Simulation summary

Cs2Na2CeSe4 in C2/m, monoclinic was studied in r²SCAN+rVV10, where its electron effective mass along the b axis equals 23 m0. Hf2TcRu in Fm-3m, cubic was studied in r2SCAN meta-GGA, where its spectral reflectance R(λ) at 450 nm equals 50 %, its spectral reflectance R(λ) at 550 nm equals 52 %, its spectral reflectance R(λ) at 633 nm equals 46 % and its spectral reflectance R(λ) at 650 nm equals 45 %. Sc2IrAuC in P4/mmm was studied in r2SCAN meta-GGA, where its C 2p orbital occupancy per atom equals 3.4 and its centroid of the occupied C 2p PDOS (EF = 0) equals -4.65 eV. Within r2SCAN meta-GGA, Ca4LaPd5 in P4/mmm is found to have a shear modulus G of 24.1 GPa, a Young's modulus (Y) of 64.0 GPa, a Poisson ratio (ν) of 0.33, a volumetric mass density of 6.21 g cm⁻³, a modulus of hydrostatic compression of 61.0 GPa and a universal elastic anisotropy index of 0.05. Within r²SCAN+rVV10, BaLa2S4 in I-42d, tetragonal is found to have a bulk-to-shear modulus ratio of 1.90, a vl of 4.71 km s⁻¹, a transverse wave speed cT of 2.62 km s⁻¹, an average speed of sound of 2.92 km s⁻¹, a Debye characteristic temperature of 296 K and a κL,min of 0.64 W/(m K). CrN in Immm, orthorhombic was studied in r²SCAN shifted to the HSE06 gap, where its n∞ equals 3.62, its high-frequency dielectric constant equals 13.1, its optical constant n at 589 nm equals 4.79, its absorption threshold for vertical transitions at α = 1 μm⁻¹ equals 1.91 eV, its calculated onset–gap separation (E_onset − E_gap) equals 0.44 eV and its absorption threshold for vertical transitions at α = 10 μm⁻¹ equals 2.11 eV. As measured, CrN (Fm-3m) has a refractive index of 1.292 (film, at 193 nm) and an electronic permittivity of 15 (film, 300 K, far-infrared ellipsometry). Within r2SCAN meta-GGA, ScV6Ga6 in Immm, orthorhombic is found to have a cell volume per atom of 15.8 Å^3/atom. Ge(SO4)2·2H2O in P2_1/c, monoclinic was studied in r²SCAN+rVV10, where its Ge 4s orbital occupancy per atom equals 0.6, its DOS-weighted average of E − E_VBM over occupied Ge 4s states equals -10.10 eV, its Ge 4p orbital occupancy per atom equals 1.1, its DOS-weighted average of E − E_VBM over occupied Ge 4p states equals -7.03 eV, its H 1s orbital occupancy per atom equals 0.4 and its DOS-weighted average of E − E_VBM over occupied H 1s states equals -7.52 eV.